First-principles data

Crystal	Symmetry	Case	Theory	Remark	Result	experiment
La4BiAsSe2	P2/m	neutral Se vacancy (site 1 of 2), 32-atom cell	r2SCAN	-	density of states within about 0.4 eV of the Fermi energy 0.508 states/eV per atom	-
L12 PtNi3	Pm-3m, cubic	substitutional vanadium on the nickel site, site fraction 1/24	r2SCAN	doubtful: two programs disagree under PBEsol	M_tot per cell 19.01 μB	-
trigonal In4PAsSb2	P3m1, trigonal	-	HSE06	-	calculated VBM–CBM gap 0.0 eV	-
triclinic In2Al2PSb3	P1, triclinic	-	LDA	-	calculated widest band gap in the vicinity of the Fermi level 0.260 eV; calculated E_gap (HOMO-LUMO) 0.260 eV	-
orthorhombic CsO4I (0 0 1) surface	-	21.6 Å thick	r2SCAN+rVV10	-	γ_surf 0.2 J/m2	-
Mg6Pt8ZnCd	Cmmm	-	PBEsol	-	calculated VBM–CBM gap 0.0 eV	-
triclinic ordered Ga0.625Al0.375As	P1, triclinic	neutral gallium vacancy (V_Ga) (site 4 of 5), relative to the pure elements, supercell of 32 atoms	r2SCAN	doubtful	energy of formation 3.8 eV	-
hexagonal Be2Hf	P6/mmm, hexagonal	neutral beryllium vacancy (V_Be), Hf-rich limit, 36-atom supercell	r2SCAN	-	energy of formation 1.5 eV	-
tetragonal MgZr12Al3	P4/mmm, tetragonal	substitutional nickel on the aluminum site (Ni_Al) (site 2 of 2), site fraction 1/6	HSE06	-	density of states within about 0.4 eV of the Fermi energy 0.755 states/eV per atom	-
tetragonal ordered Ba0.5Sr1.5Zn	P4mm, tetragonal	-	r2SCAN	-	density of states within about 0.4 eV of the Fermi energy 0.871 states/eV per atom	-
cubic La2Ir2O7	Fd-3m, cubic	substitutional phosphorus on the oxygen site (P_O) (next to 4 La), site fraction 1/28	r2SCAN	doubtful: a label or description may not fit the structure that was computed	mean distance between the dopant and its 4 nearest neighbours 2.166 Å	-
tetragonal Mg2Hf2Ti (1 1 0) surface	I4/mmm, tetragonal	8.5 Å thick	PBEsol	-	density of states within about 0.2 eV of the Fermi energy 1.092 states/eV per atom	-
rhombohedral La2CoSi	R3m, rhombohedral	-	HSE03	-	density of states within about 0.4 eV of the Fermi energy 0.870 states/eV per atom	-
trigonal Ta3NbC2N2	P3m1, trigonal	neutral carbon-on-nitrogen antisite (C_N) (next to 4 Ta), relative to the pure elements, supercell of 32 atoms	r2SCAN	-	energy of formation 1.5 eV	-
wolframite-type MgWO4	P2/c	Bi substituting for Mg, 1 in 4	vdW-DF2	doubtful: it includes the strain energy of another functional's geometry	substitutional energy 6.0 eV	-
monoclinic Pd3Au8	C2/m, monoclinic	-	r2SCAN	-	unit cell dimension a 9.024 Å; unit-cell parameter b 4.086 Å; lattice parameter c 10.37 Å; calculated density 17.09 g/cm³; mean nearest-neighbour distance 2.855 Å; ∠(a, c) of the conventional cell 105.5 deg	-
monoclinic Hg2ZnSeTe2 (0 1 0) surface	Cm, monoclinic	4.4 Å thick	PBEsol+D3	-	calculated VBM–CBM gap 1.9 eV	-
tetragonal HfTiSi (1 0 1) surface	P4/nmm, tetragonal	9.9 Å thick	AM05	-	electron work function 2.4 eV	-
orthorhombic CrNiP (0 1 0) surface	Pnma, orthorhombic	5.2 Å thick	PBEsol	not the ground state	total magnetic moment per atom 0.8 μB per atom	-
orthorhombic PtGeTe	Pca2_1, orthorhombic	-	PET-MAD-S 1.6 (machine-learned potential)	-	average volume per atom 21 Å³/atom	-
PtAg2	P2/m	(100) surface, 13.9 Å film	HSE06	doubtful: it includes the strain energy of another functional's geometry	γ_surf 1.0 J/m2	-
tetragonal H4NI	-	neutral iodine vacancy (V_I), cell size N_atoms = 48	DD-RSH-CAM	-	calculated widest band gap in the vicinity of the Fermi level 3.552 eV; calculated E_gap (HOMO-LUMO) 1.422 eV; M_tot per cell 0.999 μB; maximum local spin moment 0.023 μB	-
trigonal mercury polonide	P3_121, trigonal	substitutional aluminum on the mercury site (Al_Hg), site fraction 1/12	LDA	-	calculated E_gap (HOMO-LUMO) 0.000 eV	-
monoclinic Ga7AlP7As	Cm, monoclinic	neutral phosphorus-on-gallium antisite (P_Ga) (site 3 of 7), cell size N_atoms = 32	r2SCAN	-	average outward breathing displacement of the defect's nearest neighbours -0.020 Å; maximum host-atom displacement 0.123 Å	-
monoclinic CdSnZn2Te4	C2/m, monoclinic	-	PET-OMat-S (machine-learned potential)	-	average volume per atom 27 Å³/atom	-
hexagonal Ni2Mo3O8	P6_3mc, hexagonal	-	HSE03	-	calculated widest band gap in the vicinity of the Fermi level 2.505 eV; calculated E_gap (HOMO-LUMO) 2.505 eV; maximum local spin moment 1.738 μB	band gap 1.7 eV (polar hexagonal A2Mo3O8 (kamiokite type), single crystal, optical transmittance), ordered moment 1.1 μB (hexagonal, polar honeycomb M2Mo3O8 type, single crystal, for Ni, 2 K, single-crystal neutron diffraction)
Mg2Cd2S3Se	P4/mmm	-	PET-OMat-S (machine-learned potential)	-	average volume per atom 20 Å³/atom	-
zinc-blende tin monocarbide	F-43m, cubic	-	RPA@r2SCAN	-	mixing enthalpy (reference states: Sn and C, both in space group Fd-3m) 622.1 meV/atom	-
monoclinic PdPt3P2Te6	C2/m, monoclinic	-	r2SCAN	-	mean interatomic distance between palladium and its 6 nearest neighbouring atoms 2.616 Å; mean interatomic distance between platinum and its 6 nearest neighbouring atoms 2.635 Å	-
hexagonal Nb4InB2P (11-20) surface	P-6m2, hexagonal	6.5 Å thick	SG4	-	density of states within about 0.2 eV of the Fermi energy 0.514 states/eV per atom	-
orthorhombic CuAgHgSiSe2Te2	Aem2, orthorhombic	-	r2SCAN	-	formation enthalpy -0.2 eV per atom	-
Zr2NbAg	P4/mmm	(110) surface, 4.8 Å film	LDA	-	density of states within about 0.2 eV of the Fermi energy 1.221 states/eV per atom	-